Experiment gives MnF2 (P42/mnm) a C33 of 167.6 GPa (rutile, single crystal, resonance frequency), a C44 of 31.85 GPa (rutile, single crystal, 300 K, ultrasonic velocity) and a C66 of 69.7 GPa (295 K, average of earlier room-temperature measurements).
Task: estimate the PBE result for rutile manganous fluoride.
Answer: stiffness matrix element C33 150 GPa, stiffness matrix element C44 25.5 GPa and stiffness matrix element C66 61.4 GPa

Experimentally, CrCl3 (hexagonal) has an ordered moment of 2.7 μB (for Cr, neutron diffraction).
Task: estimate the r2SCAN+D4 result for monoclinic chromic chloride.
Answer: m_spin(Cr) 2.70 μ_B

Experimentally, Fe3Al2Si3O12 (Ia-3d) has a formation enthalpy of -2.7476 eV/atom (almandine).
Task: estimate the B3LYP result for Fe3Al2Si3O12 in Ia-3d.
Answer: formation energy from the elements -2.67 eV atom⁻¹

Measurements on Li2O (Fm-3m) find a formation enthalpy of -142.4 kcal/mol (fluorite type, 298 K).
Q: What does PBE give for Li2O in Fm-3m?
A: The formation energy from the elements is -1.84 eV atom⁻¹.